DFT results

| Crystal | Space group | lab value | Functional | V/N [Å³ per atom] |
|---|---|---|---|---|
| Tl$_3$UPu$_2$Te$_6$ | C2/m | - | r²SCAN+rVV10 | 36 |
| ZrRuAl | Cmcm | - | r2SCAN | 17 |
| Pd$_5$Pt$_2$Ga$_3$ | C2/m | - | r2SCAN | 15 |
| Zr$_6$NbIn | Pm$\bar{3}$ | - | r2SCAN | 22 |
| CsClF$_4$ | I4/mcm | - | r2SCAN | 22 |
| TmPtIn | P$\bar{6}$2m | - | r2SCAN | 21 |
| HgCdGeO$_4$ | Cmcm | - | r2SCAN | 14 |
| HgF | I4/mmm | volume = 18.25 Å³/atom (diffraction) | r²SCAN+rVV10 | 18 |
| Ti$_3$RhIrIn$_3$ | P$\bar{6}$ | - | r2SCAN | 18 |
| BrCl$_3$F$_4$ | P$\bar{1}$ | - | r²SCAN+rVV10 | 20 |
| AgNi$_2$S$_4$ | Fd$\bar{3}$m | - | r2SCAN | 17 |
| Li$_4$FeHfO$_6$ | C2 | - | r²SCAN+U | 9 |
| Nb$_4$P$_3$ | Cmcm | - | r2SCAN | 16 |
| CsSBr$_2$ | C2 | - | r²SCAN+rVV10 | 42 |
| CH$_{10}$BN$_3$ | I4$_1$/amd | volume = 9.17 Å³/atom (296 K, diffraction) | r²SCAN+rVV10 | 8 |
| Ba$_2$Mn$_2$O$_5$ | Imma | - | r²SCAN+U | 15 |
| Rb$_2$TlTiCl$_6$ | Pmmn | - | r²SCAN+U+rVV10 | 32 |
| USe2Br | Cmcm | - | r²SCAN+rVV10 | 27 |
| La3NbN4 | Pmn21 | - | r2SCAN | 19 |
| Ba3MgAg | Cmcm | - | r2SCAN | 44 |
| Cu$_3$Sb(PO$_4$)$_4$ | Pm | - | r2SCAN | 11 |
| KCuSnTe3 | P21/m | - | r²SCAN+rVV10 | 32 |
| TaFeRuGe | F$\bar{4}$3m | - | r2SCAN | 14 |
| Li4Ga | R-3m | - | r2SCAN | 16 |
| Na2CeScSe4 | P2/m | - | r²SCAN+rVV10 | 25 |
| RbLu(NH2)4 | C2/c | - | r2SCAN | 11 |
| Rb3AuH | P21/m | - | r²SCAN+rVV10 | 46 |
| Rb$_2$BaSnO$_4$ | I$\bar{4}$ | - | r2SCAN | 23 |
| Li3Cr4O8 | R-3m | - | r²SCAN+U | 9 |
| MgNiZn | I4mm | - | r2SCAN | 14 |
| Rb3AlBi2 | Ibam | - | r²SCAN+rVV10 | 43 |
| Co$_2$HfGe | Fm$\bar{3}$m | - | r2SCAN | 13 |